First-principles data

At the PBEsol+DMFT at 300 K with a fixed double counting level, Fe3Nb2Si (space group #194) (double counting: fixed, kelvin: 300) shows a proportion of states on the magnetic ions at the poorer edge of the DMFT band gap, defined as 0 if the gap is absent or set by a broad band of 0.0 %.
At the DFT-r2SCAN level, AgPdCsAs2 (space group #11) shows a G-modulus of 5 GPa and a Young's modulus of 13 GPa.
At the DFT-r2SCAN level, Ce3Ta2N6 (space group I4/mmm) shows a formation energy from the elements of -1.62 eV/atom.
At the r2SCAN+rVV10 level, SnCeSe4 (space group #44) shows a total magnetic moment per atom of 0.00 μB/atom.
At the DFT-r2SCAN level, SnSr2S4 (space group #40) shows a formation energy from the elements of -1.63 eV/atom.
According to r2SCAN+rVV10, BiTlSeBr2 (space group #62) has a volume per atom of 31.5 Å3/atom.
At the DFT-HSE06 level, AgI8Br (space group #5) shows a calculated bandgap energy of 1.60 eV.
According to DFT-r2SCAN, Fe3Si2 (space group #62) has a calculated bandgap energy of 0.00 eV.
At the DFT-r2SCAN level, double perovskite RuCuLa2O6 shows a largest atomic magnetic moment of 1.12 μB, a net magnetization of 0.00 T, a modulus of the electron spin polarization P(E_F) of 0.0 % and a magnetic energy difference ΔE = E_other − E_FM (lowest-energy other order) of -52 meV per magnetic atom.
At the r2SCAN+rVV10 level, ordered YSb0.5As0.5 (space group #166) shows a bulk modulus B of 74 GPa, a G-modulus of 48 GPa and a Young's modulus of 119 GPa.
At the DFT-r2SCAN level, PrK3O3 (space group #12) (remark: 4f moments left out) shows a total magnetic moment per atom of 0.00 μB/atom.
At the r2SCAN+U level, CaTiO3 (space group R3c) shows a volume per atom of 11.3 Å3/atom. As measured, CaTiO3 (Pnma) has a volume of 11.18 Å³/atom (298 K, diffraction).
At the DFT-PBE level, HgPdGd (space group #189) shows a density of 11.46 g/cm³, a signed distance to the hull of all other phases (positive above) of -28 meV per atom, an atomization energy per atom of 3.24 eV/atom and a DOS at E_F of 0.90 per eV per atom.
According to DFT-r2SCAN, Ga3Pt8Ge (space group #6) has a density of 16.98 g/cm³, a signed distance to the hull of all other phases (positive above) of 28 meV per atom, an atomization energy per atom of 5.34 eV/atom and a DOS at E_F of 0.316 per eV per atom.
According to DFT-r2SCAN, alpha-BeO has a density of 3.03 g/cm³ and an atomization energy per atom of 6.30 eV/atom. In the lab, BeO (P63mc) shows a density of 3 g/cm³ (fiber) and a cohesive energy of 6.12 eV per atom (heats of formation).
According to DFT-HSE06, LiCaP7 (space group P213) has a formation energy from the elements of -0.48 eV/atom.